DFT results

formula & symmetry & case & functional & remark & result & expt. \\
\hline
Mg2SiO4 & Fd-3m & - & r²SCAN & - & total magnetic moment per atom 0.00 μB per atom & - \\
MgHf(001) slab & P4/nmm & - & RPBE & on (001), next to Mg & DFT-RPBE energy of side-by-side H$_{2}$O dissociation products -1.49 eV & - \\
Ba3Fe2O6 & I4/mmm & - & r2SCAN+U & - & atomic volume 15.6 Å³/atom & - \\
Li$_{2}$MgSi & P$\bar{4}$3m & - & HSE & - & theoretical E$_{gap}$ 0.51 eV & - \\
ordered Mg$_{0.4}$Cd$_{0.6}$Se & Cmc2$_{1}$ & - & r2SCAN+rVV10 & - & B$_{0}$ 52 GPa & - \\
Ni3Pt4 & R3 & - & r²SCAN & - & maximum local moment m$_{max}$ 1.01 μ_B; saturation magnetisation μ_0M_s 0.51 T; abs(P(E$_{F}$)) 63 %; E(lowest non-FM order) − E(FM) 82 meV per magnetic atom & - \\
Hg$_{3}$TeSe$_{2}$ & Imm2 & - & r²SCAN & - & atomic volume 31.4 Å³/atom & - \\
CaHo2ZrN4 & Fmm2 & (101) surface & r²SCAN & - & surface energy σ 1.11 J/m^2 & - \\
rhombohedral LaWN$_{3}$ & - & - & HSE & - & theoretical E$_{gap}$ 2.08 eV & band gap 1.2 eV (powder) \\
Pt3Bi2S2 & I213 & - & r2SCANh & - & theoretical E$_{gap}$ 0.00 eV & - \\
InPt2Dy(11-20) & P6_3/mmc & - & r²SCAN & - & electron work function 4.00 eV & - \\
BaSrZnWO$_{6}$ & F$\bar{4}$3m & - & r2SCAN+rVV10 & - & atomic volume 12.9 Å³/atom & - \\